MnSe (Fm-3m) by GGA-PBEsol (remark: not the ground state) → Debye temperature (elastic) 310.3 K [experiment: Debye temperature = 360 K (cubic)]
BaCu3V4O12 (R-3) by PBE+U → max. atomic spin moment m_s 1.050 μ_B
Ti2WNiSi4 (Pm), +1.2% biaxial strain in the (001) plane by GGA-PBEsol → atomic volume 13.8 Å³ per atom
InGaSe2Te (Cm) by HSE06+D3(BJ) → calculated energy band gap 0.00 eV
La3AlGe (Pm-3m) by LDA+SOC → DOS within ~0.2 eV of E_F 1.136 states/eV per atom
ordered Mg0.2Cd0.8O (I-4m2) by PET-OMat-S (machine-learned potential) → G_H 22.60 GPa, E_VRH 62.82 GPa, elastic stiffness c11 133.8 GPa, elastic stiffness c12 62.19 GPa, elastic stiffness c13 88.82 GPa, elastic stiffness c33 106.8 GPa
AlGaN2 (P3m1) by MACE-MPA-0+D3(BJ) (machine-learned potential) → atomic volume 11.0 Å³ per atom
InGa3AlSbAs4 (Cm) by HSE06@PBE → calculated energy band gap 0.79 eV
Ba2SnTiO6 (P4/mmm), +3% biaxial strain in the (110) plane by GGA-PBEsol → lattice parameter along the a axis 5.767 angstrom, c lattice constant 4.195 angstrom, theoretical density 6.400 g/cm³, average distance from each atom to its closest neighbor 2.187 angstrom, minimum distance from Sn to its nearest neighbors 2.048 angstrom, d_max from Sn to its first coordination shell 2.143 angstrom
GeSe, sheet by r²SCAN → calculated energy band gap 1.30 eV
W7Co (Cmmm) by MACE-MPA-0 (machine-learned potential) → atomic volume 15.5 Å³ per atom
Au2ScGaSe4 (P-3m1) by r2SCAN+D3(BJ) → harmonic average of the effective mass of holes over crystal directions 0.474 m_e, G_H 15.14 GPa, E_VRH 42.06 GPa, elastic stiffness c11 74.80 GPa, elastic stiffness c12 31.85 GPa
ordered Ga0.75Al0.25As (P3m1), +2.4% uniaxial strain along [0001] by r²SCAN → ⟨ε_⊥⟩ -0.350 %
LaOH (Fddd), at 9 GPa by GGA-PBE → lattice parameter along the a axis 7.449 angstrom, lattice constant b 9.113 angstrom, c lattice constant 11.33 angstrom, theoretical density 5.386 g/cm³, average distance from each atom to its closest neighbor 2.319 angstrom, minimum distance from H to its nearest neighbors 2.306 angstrom
Sr2SbVO6 (P4/mmm) by SCAN (remark: doubtful: it includes the strain energy of another functional's geometry) → E_form -2.66 eV atom⁻¹
ordered Sn0.5Ge0.5O2 (Pmn21) by GW (G₀W₀@PBE) → calculated direct band gap 1.967 eV
orthorhombic tridymite (SiO2) (C2221), +1.2% biaxial strain in the (001) plane by HSE06@PBE → calculated energy band gap 7.30 eV [experiment: SiO2 (P3221): optical gap = 8.5 eV (the onset of absorption, not the exciton's peak, at 80 K, by optical absorption, on a single crystal)]
diamond cubic Si (Fd-3m), at 3 GPa by CHGNet 0.3.0 (machine-learned potential) → G_H 55.19 GPa, E_VRH 144.3 GPa, elastic stiffness c11 183.5 GPa, elastic stiffness c12 95.56 GPa, elastic stiffness c44 64.27 GPa, ν_VRH 0.307 [experiment: Si (Fd-3m) at ambient pressure: shear modulus = 65 GPa (single crystal, approximate), Young's modulus = 165 GPa (bulk), C11 = 165.7 GPa (single crystal, 293 K, ultrasonic); Si (cubic, Fd-3m) at ambient pressure: C44 = 79.6 GPa (single crystal, 298 K); Si (diamond cubic, Fd-3m) at ambient pressure: C12 = 63.9 GPa (single crystal, 300 K, picosecond acoustics phonon imaging); Si (diamond, Fd-3m) at ambient pressure: Poisson's ratio = 0.22 (single crystal)]
Rb4Ca3CdCl12 (Im-3m), -0.75% uniaxial strain along [001] by GGA-PBEsol → electron effective mass 0.45 m_e
Y2SnSiO7 (Cm) by r2SCAN+rVV10 (remark: doubtful) → harmonic average of the effective mass of holes over crystal directions 3.984 m_e
AgAlTe2 (I-42d), +2.25% biaxial strain in the (001) plane, other dimensions held by HSE06@PBE → calculated direct band gap 1.678 eV [experiment: unstrained AgAlTe2 (chalcopyrite, I-42d): band gap = 2.27 eV (300 K)]
ordered Sn0.25Si0.75 (P-4m2), +1.5% uniaxial strain along [110] by revPBE → E_strained − E_unstrained 1.537 meV/atom, axial stress under uniaxial loading (tensile positive) 1.367 GPa
TaTiV2O8 (Cm) by r²SCAN → max. atomic spin moment m_s 1.110 μ_B
MgCu3O4 (P-43m), at 8 GPa by CHGNet 0.3.0 (machine-learned potential) → atomic volume 11.2 Å³ per atom